Computed values

HSE03 run on (001) inverse trirutile Cr₂TeO₆ surface, 9.1 Å film finished: electron affinity χ = 5.35 eV
r2SCAN+D3(BJ) run on In2Ga2AsSb3 in P3m1, (11-20) surface, 8.8 Å film finished: electron affinity χ = 3.78 eV
DFT-r2SCAN run on GdSI, sheet finished: electron affinity χ = 4.16 eV
HISS+SOC run on (010) triclinic CsGaCl₃ surface in P-1, no. 2, 13.3 Å film finished: electron affinity χ = 1.36 eV
DFT (LDA) run on HgGeSe in P21/m, (010) surface, 4.0 Å film finished: electron affinity χ = 4.14 eV
DFT-HSE06 run on SrN in C2/m, (001) surface, 6.6 Å film (remark: doubtful) finished: electron affinity χ = 1.45 eV
HSEsol run on (010) monoclinic SrMn₂F₆ surface in C2/m, no. 12, 6.1 Å film (remark: not the ground state) finished: electron affinity χ = 1.62 eV
DFT-r2SCAN run on (010) orthorhombic Ga₂MnWO₈ surface in Cmmm, no. 65, 10.0 Å film finished: electron affinity χ = 6.35 eV
HISS+SOC run on (010) monoclinic InGa₄P₄As surface in Cm, no. 8, 7.9 Å film finished: electron affinity χ = 3.86 eV
PBEsol+D3(BJ) run on HCdOF, (010) film, about 11 Å thick (on the ordered crystal's own axes) finished: electron affinity χ = 4.78 eV
DFT-r2SCAN run on WMo₂Se₃Te₃, 2D slab (remark: doubtful) finished: electron affinity χ = 3.71 eV
PBEsol+D3(BJ) run on InSiTe₃, 2D slab finished: electron affinity χ = 4.44 eV
HSE12 run on (10-11) hexagonal lanthanum yttrium oxide surface in P6/mmm, no. 191, 4.0 Å film finished: electron affinity χ = 1.00 eV
rVV10 run on tetragonal SrBiSe₂F in P4/nmm, no. 129, 2D slab, 1 layer finished: electron affinity χ = 4.64 eV
HISS+SOC run on BeGeN₂, (110)-cut slab, about 7 Å thick (on the ordered crystal's own axes) finished: electron affinity χ = 3.42 eV
r2SCAN+rVV10 run on (010) monoclinic Cd₃Zn₂Te₅ surface in Cm, no. 8, 8.9 Å film finished: electron affinity χ = 3.59 eV
DFT (LDA) run on (110) monoclinic CdBiS₂Cl surface in C2/m, no. 12, 11.3 Å film finished: electron affinity χ = 4.28 eV
DFT-PBEsol run on (010) monoclinic BaLaCuS₃ surface in P2₁/m, no. 11, 6.1 Å film finished: electron affinity χ = 2.92 eV
HISS run on (100) tetragonal tin monosulfide surface in I4/m, no. 87, 16.6 Å film finished: electron affinity χ = 3.78 eV [expt.: SnS (orthorhombic (GeS-type, Pnma)): electron affinity 3.78 eV ((100) face, photoemission plus optical absorption)]
vdW-DF3-opt2 run on rhombohedral AsP in R-3m, no. 166, 2D slab, 1 layer (remark: doubtful) finished: electron affinity χ = 3.96 eV
DFT-PBEsol run on (11-20) rhombohedral Sc₂In₃N₅ surface in R3m, no. 160, 5.2 Å film finished: electron affinity χ = 3.78 eV
N12 run on Rb4HfTe4 in I-42m, (110) surface, 20.9 Å film finished: electron affinity χ = 1.64 eV
DFT (LDA) run on monoclinic ScSb₅Se₃Te₆ in Cm, no. 8, 2D slab, 2 layers (remark: doubtful) finished: electron affinity χ = 4.89 eV
DFT-HSE06 run on (010) antipolar orthorhombic hafnium oxide surface, 15.0 Å film finished: electron affinity χ = 2.74 eV [expt.: HfO2 (phase not stated): electron affinity 2.5 eV]